{"formula": "MgCd2ZnS4(11-20)", "sg": "R3m", "case": "4.0 Å film", "xc": "DFT-r2SCAN", "electron affinity [eV]": 3.62}
{"formula": "Co3PtPd2", "sg": "C2/m", "xc": "MACE-MPA-0 (machine-learned potential)", "remark": "without LO-TO splitting", "highest optical phonon frequency at Γ [1/cm]": 223}
{"formula": "Ni3AuSn2Bi", "sg": "P1", "xc": "HISS", "average DOS within approximately ±0.4 eV of the Fermi level [states/eV per atom]": 0.317}
{"formula": "TlFeF6", "sg": "R-3", "xc": "vdW-DF-cx", "maximum site-projected spin moment [μB]": 4.126}
{"formula": "Cu2Al3", "sg": "P-3m1", "case": "Sb atom occupying an Al lattice site (SbAl) (6-fold site), 1 in 18", "xc": "DFT-r2SCAN", "unit-cell edge length a [angstrom]": 4.152, "unit cell dimension c [angstrom]": 5.032, "mean distance between the dopant and its 6 nearest neighbours [angstrom]": 2.650, "volumetric strain based on volume per atom [%]": 3.378}
{"formula": "V2PdAuS4", "sg": "P-3m1", "case": "Mn atom occupying a vanadium lattice site (Mn_{V}), 1 in 8", "xc": "DFT (LDA)", "remark": "doubtful: it includes the strain energy of another functional's geometry", "substitution energy E_sub [eV]": 1.31}
{"formula": "Ti2NiAl3", "sg": "P63/mmc", "xc": "optB88-vdW", "remark": "doubtful", "magnetization M [Bohr magnetons per atom]": 0.24}
{"formula": "Y2Sb(100)", "sg": "P4/nmm", "case": "11.0 Å film", "xc": "HISS+SOC", "work function [eV]": 3.33}
{"formula": "Hf2CuIn", "sg": "I4/mmm", "xc": "r2SCAN+rVV10", "average DOS within approximately ±0.2 eV of the Fermi level [states/eV per atom]": 0.626}
{"formula": "beta-Hg", "sg": "I4/mmm", "case": "neutral H interstitial, 32-atom cell, from the pure elements", "xc": "vdW-DF2", "remark": "doubtful: it includes the strain energy of another functional's geometry", "formation energy E_f [eV]": 1.65}
{"formula": "CsTi5Se8", "sg": "C2/m", "case": "Bi atom occupying a Se lattice site (BiSe) (site 3 of 4), 1 in 16", "xc": "DFT-r2SCAN", "unit-cell edge length a [angstrom]": 19.26, "unit cell dimension b [angstrom]": 3.676, "unit cell dimension c [angstrom]": 9.308, "mean distance between the dopant and its 3 nearest neighbours [angstrom]": 2.798, "volumetric strain based on volume per atom [%]": 1.883}
{"formula": "CdSnO3", "sg": "Pnma", "case": "Ta atom occupying a Sn lattice site (TaSn), 12.5% Ta", "xc": "DFT (LDA)", "calculated maximum bandgap in the neighbourhood of the Fermi energy [eV]": 0.993, "calculated energy gap between occupied and unoccupied states [eV]": 0.000, "experimental value": "undoped CdSnO3 (Pnma): band gap = 3.0 eV (powder)"}
{"formula": "Pt2Pd2Ni5", "sg": "C2/m", "xc": "MACE-MPA-0 (machine-learned potential)", "ΔE_f [eV atom⁻¹]": -0.03}
{"formula": "Ta3RhPt2", "sg": "P4/mmm", "xc": "DFT-r2SCAN", "average volume per atom [Å³/atom]": 15.9}
{"formula": "hcp Ag", "sg": "P63/mmc", "xc": "DFT-r2SCAN", "average DOS within approximately ±0.4 eV of the Fermi level [states/eV per atom]": 0.281}
{"formula": "Hf4CoP", "sg": "P4/mcc", "xc": "DFT-PBEsol", "average DOS within approximately ±0.4 eV of the Fermi level [states/eV per atom]": 0.891}